Calculated properties

- scheelite strontium tungsten oxide, -0.75% uniaxial strain along [110]: HISS theoretical electronic band gap 6.85 eV
- monoclinic CoNiAl₂ [Cm], on the lattice of PtNiAl2: HSEsol theoretical electronic band gap 0.00 eV
- monoclinic RbBe₂F₅ [C2], +3% shear strain between [010] and [100]: r²SCAN theoretical electronic band gap 8.22 eV
- orthorhombic EuScZn₄ [Pmmm]: LDA theoretical electronic band gap 0.00 eV
- Sr2GaO3H [I4mm]: HSE theoretical electronic band gap 4.47 eV
- monoclinic Al₄N₃Sb [Pm]: HSE theoretical electronic band gap 0.00 eV
- monoclinic Al₅Sb₂As₃ [Cm]: HSE theoretical electronic band gap 1.59 eV
- KNa3TiS4 [P-43m]: LDA theoretical electronic band gap 2.56 eV
- Sr2MgSb2 [Cmc21]: GGA-PBEsol theoretical electronic band gap 0.76 eV
- BeCd2Te3 [P3m1]: r2SCAN+rVV10 theoretical electronic band gap 1.56 eV
- monoclinic CdZn₃W₄O₁₆ [P2], +2% biaxial strain in the (100) plane: HISS theoretical electronic band gap 5.08 eV
- fluorite-type strontium dichloride, -0.8% uniaxial strain along [110]: evGW0@r2SCAN theoretical electronic band gap 8.21 eV [lab value: unstrained SrCl2 (Fm-3m): band gap 7.5 eV]
- ilmenite cadmium metastannate: DD-r2SCANH theoretical electronic band gap 3.75 eV [lab value: band gap 3.07 eV (ilmenite)]
- Ag2HgGeTe4 [I-4]: SCAN theoretical electronic band gap 0.00 eV
- Ga3AlPAs3 [Pmm2], +1.5% uniaxial strain along [010]: HSE theoretical electronic band gap 1.76 eV
- rhombohedral MgSe₂ [R3̄m], +2.4% biaxial strain in the (0001) plane: HSE theoretical electronic band gap 0.93 eV
- orthorhombic Be₃SO₂ [Cmc2₁]: rVV10 theoretical electronic band gap 5.49 eV
- Ca2Cd2SiGe [Imma]: HSE theoretical electronic band gap 0.00 eV
- orthorhombic SrZn [Cmcm], on the lattice of SrAl: HSE theoretical electronic band gap 0.00 eV
- orthorhombic MnFeSi₈ [Cmmm]: v2-sregTM theoretical electronic band gap 0.00 eV
- tetragonal CuInGeS₄ [I4̄]: TASK theoretical electronic band gap 2.15 eV
- trigonal Zr₃C₂ [P3̄m1], +1.5% biaxial strain in the (11-20) plane: rev-vdW-DF2 theoretical electronic band gap 0.00 eV
- cubic HfRhCo₄ [F4̄3m]: LDA theoretical electronic band gap 0.00 eV
- monoclinic ScNbO₄ (scandium orthoniobate) [C2/m]: r²SCAN theoretical electronic band gap 3.75 eV [lab value: ScNbO4 (monoclinic wolframite-type, P2/c): band gap 4.8 eV (powder, UV-vis diffuse reflectance)]
- orthorhombic Co₆Zn₃Si₂Ge [Cmmm]: LDA theoretical electronic band gap 0.00 eV
- Mg3SnS4 [P4/mmm], +5.4% shear strain between [100] and [001]: r2SCAN-L theoretical electronic band gap 0.00 eV
- orthorhombic CaHfO₃ (calcium hafnium oxide) [Cmcm]: HSE theoretical electronic band gap 4.74 eV
- orthorhombic SrSnO₃ (strontium tin oxide) [Cmcm]: GW (G0W0 from HSE06) theoretical electronic band gap 4.69 eV [lab value: SrSnO3 (Pnma): band gap 4.0 eV (approximate value)]
- 2H-copper aluminum dioxide, -1.5% uniaxial strain along [1-100]: DD-RSH-CAM theoretical electronic band gap 4.29 eV
- orthorhombic NiPdAg₄ [Pmmm]: GGA-PBEsol theoretical electronic band gap 0.00 eV
- orthorhombic HfNbNiSi₃ [Amm2]: r²SCAN theoretical electronic band gap 0.00 eV
- tetragonal AgAlSiO₄ [I4̄]: r²SCAN theoretical electronic band gap 2.68 eV